Simulation summary

r2SCAN+rVV10 run on AlGaTeO₆ (space group P4₂nm) finished: density = 5.96 g/cc, signed distance to the hull of all other phases (positive above) = 3 meV/atom, E_coh = 5.02 eV/atom
r2SCAN run on L12 Rh₃V finished: density = 11.11 g/cc, signed distance to the hull of all other phases (positive above) = 9 meV/atom, E_coh = 5.66 eV/atom, density of states at the Fermi level = 0.52 per eV per atom
r2SCAN+rVV10 run on KHgO₃C₃N₃ (space group P2₁/c) finished: average volume per atom = 15 Å^3/atom
PBEsol ΔSCF, scaled to measurement run on SrAl2SiO3N2 (space group P212121) finished: estimated lowest 4f→5d absorption energy of Ce³⁺ = 3.98 eV
r2SCAN+rVV10 run on In₃Hg₂Ag₃Te₈ (space group P4̄) finished: density = 6.43 g/cc, signed distance to the hull of all other phases (positive above) = 3 meV/atom, E_coh = 2.72 eV/atom
r2SCAN run on Al₂Pt₂La (space group I4/mmm), (105) face finished: WF = 3.3 eV
r2SCAN run on Ni₄₇CoGe₁₆ (space group I4/mmm) finished: formation enthalpy = -0.2 eV/atom
r2SCAN run on tantalum mononitride (space group P6̄2m), isolated Ge solute atom finished: E_sol(Ge_N) = 4.97 eV, solution energy of Ge on the N site at saturation = 5.25 eV, Ge_N defect relaxation volume ΔV_rel = 14.7 Å^3
a Pourbaix diagram (r2SCAN, with tabulated energies of ions and oxides) run on HoMgNi (space group P-62m), pH: 7 finished: thermodynamic driving force for aqueous decomposition at pH 7 and a potential of 1.23 V = 6.03 eV/atom, atomic fraction lost to dissolution or gas evolution at pH 7 and 1.23 V (excluding O and H) = 100 %, V(O-containing solid products)/V(parent) at pH 7, E = 1.23 V = 0.0
r2SCAN run on AlInGeS (space group I2₁2₁2₁) finished: total magnetic moment per atom = 0.0 Bohr magnetons per atom
r2SCAN run on Zn₅Fe₂ (space group P4/mbm) finished: average formation energy E_f for a vacancy set = 0.92 eV
r2SCAN run on ZnMg₈N₆ (space group P1̄) finished: average volume per atom = 12 Å^3/atom
r2SCANh run on K₂Cs₂TeO₅ (space group P4₂/mnm) finished: calculated electronic band gap = 3.8 eV
r2SCAN run on VNdGe₃ (space group P6₃/mmc) finished: bulk modulus = 94 GPa
PBEsol run on alpha-Ga2O3 (space group R-3c), (01-15) surface finished: γ_surf = 1.4 J/m^2
r2SCAN run on Cd₅Mg (space group P6̄2m) finished: {0001} Wulff area fraction = 39.9 %
r2SCAN run on Pt₆PdSb (space group Fm3̄m), (111) face finished: γ_surf = 1.4 J/m^2
r2SCAN run on Y2AlGe (space group Amm2) finished: total magnetic moment per atom = 0.0 Bohr magnetons per atom
r2SCAN run on HfZr4N5 (space group I4/m), interstitial H finished: E_bind (single H interstitial) = -1.29 eV, lattice volume expansion due to a single hydrogen interstitial = 3.0 Å^3, net spin moment change of the simulation cell after inserting one hydrogen atom = 0.00 μB
r2SCAN+U run on ZnMg₂O₃ (space group P3̄m1) finished: bulk modulus = 175 GPa
RPBE run on UErTe₄ (space group Imm2), (011) face finished: H adsorption energy (RPBE) = 0.71 eV, DFT-RPBE OH adsorption energy = -0.56 eV, ΔE_H* − ΔE_OH* from RPBE = 1.26 eV
r2SCAN run on Hg₂Mg (space group I4/mmm) finished: calculated electronic band gap = 0.0 eV [lab value: band gap = 0 eV (tI6 (MoSi2), a metal, no gap)]
HSE06 run on InAlO2 (space group Pna21) finished: calculated electronic band gap = 1.6 eV
r2SCAN run on AgCuZnSnSe4 (space group I-4) finished: average volume per atom = 25 Å^3/atom
r2SCAN run on PtSc₂ (space group Pnma), (210) face finished: γ_surf = 1.5 J/m^2
r2SCAN+U with 3.5 eV on Mn run on VMnO₄ (space group Imma), (001) face, on: anion, u: Mn 3.5 finished: ΔE_H* (anion site) = -0.96 eV
the study of doping limits (r2SCAN+rVV10, against HSE06's band edges) run on InBiTe (space group Pnma) finished: n-type dopability limit below the conduction-band minimum (CBM) = -0.20 eV, p-type dopability limit above the valence band edge = -0.16 eV
r2SCAN, at 300 K with vibrations run on β-molybdenum monoboride (space group Cmcm) finished: mean atomic volume at T = 300 K (r²SCAN, lattice vibrations included) = 10.39 Å^3/atom [lab value: MoB (I41/amd): volume = 10.23 Å³/atom (diffraction)]
r2SCAN+rVV10 run on HgCu₂GeTe₂S₂ (space group C2) finished: average volume per atom = 24 Å^3/atom
full matrix elements in PBEsol, on HSE06's bands run on Cd4BeTe5 (space group I-4), carriers: electrons finished: electron mobility μ_e (full matrix elements) = 1000 cm² V⁻¹ s⁻¹
r2SCAN+rVV10 run on monoclinic Cu₂SiS₃ finished: total magnetic moment per atom = 0.0 Bohr magnetons per atom
r2SCAN run on 2H-copper scandium oxide finished: electron polaron level below the CBM = 1.59 eV, self-trapping energy of the electron polaron = 0.50 eV, E_CBM − E_level for an electron self-trapped on copper = 1.59 eV